DFT results

Task: estimate the r2SCAN meta-GGA result for Ba₆Mo₂N₆O (R3̄).
Answer: lowest optical phonon at the zone centre (negative if imaginary) 53.32 cm⁻¹

Task: estimate the rev-vdW-DF2 result for COS (R3m) (+2% biaxial strain in the (10-10) plane, other dimensions held) (remark: doubtful).
Answer: hole mass (harmonic mean over directions) 3.759 m_e

Task: estimate the BLYP result for Y6MoO12 (R-3).
Answer: computed band gap 2.50 eV

Task: estimate the r2SCAN meta-GGA result for a 2D sheet of Sn₂GeSe₆ (-1% biaxial strain in its plane).
Answer: mean distance to the nearest neighbour 2.624 Å, height between the outermost atoms 3.222 Å, shortest distance from Sn to its first shell of neighbours 2.679 Å and longest distance from Sn to its first shell of neighbours 2.714 Å

Q: What does HSE06 hybrid DFT give for Li₁₀SiP₂Se₁₂ (P4₂mc) (+1% uniaxial strain along [100])?
A: The computed band gap is 2.45 eV.

Q: What does GW (G0W0@HSE06) give for B4BiAsSb2 (Amm2) (-1.6% biaxial strain in the (001) plane)?
A: The onset of strong absorption (10 per μm) is 3.246 eV, the reflectance at 589 nm is 30.65 %, the refractive index at 589 nm is 3.480, the extinction coefficient at 589 nm is 0.037, the refractive index at 193 nm is 2.344 and the extinction coefficient at 193 nm is 3.368.

Task: estimate the BLYP result for hafnium titanium carbide (HfTi₂C₄) (Immm) (on the lattice of HfTi2B4).
Answer: computed band gap 0.00 eV

Q: What does MS-PBEl give for In₇P₂AsSb₄ (R3m) (remark: doubtful: it includes the strain energy of another functional's geometry)?
A: The energy of formation is -0.11 eV/atom.

Q: What does GGA-PBEsol give for BiOF (bismuthyl fluoride) (R3̄m) (at 6 GPa)?
A: The volume is 14.5 Å³/atom.
When BiOF (P4/nmm) at ambient pressure is measured, the volume is 14.66 Å³/atom (diffraction).

Q: What does MACE-MPA-0+D3(BJ) (machine-learned potential) give for SnPtSSe₃ (Pm)?
A: The volume is 22.4 Å³/atom.

Q: What does rVV10 give for C2H6N10S2 (P-1) (remark: without LO-TO splitting)?
A: The top optical phonon is 2914 cm-1.

Task: estimate the optB88-vdW result for Sc2NiAlO6 (R3).
Answer: net moment 0.10 μB/atom

Task: estimate the r2SCAN meta-GGA result for MgZn7O8 (P3m1).
Answer: density 5.333 g/cm³, mean distance to the nearest neighbour 1.971 Å, lattice constant a 6.491 Å, lattice constant c 5.206 Å and mean distance from the Mg site to its 3 nearest neighbours 1.960 Å

Task: estimate the HSE06 hybrid DFT result for Ni₃GeSe₄ (Pc).
Answer: computed band gap 0.00 eV

Q: What does rVV10 give for C₁₈H₈N₄O₂ (C2/m) (at 4 GPa)?
A: The lowest optical phonon at the zone centre (negative if imaginary) is 66.17 cm⁻¹.

Task: estimate the HSE06 hybrid DFT result for C₁₃H₁₁Br₂N₂Sb (Cm) (-0.8% biaxial strain in the (001) plane).
Answer: computed band gap 2.99 eV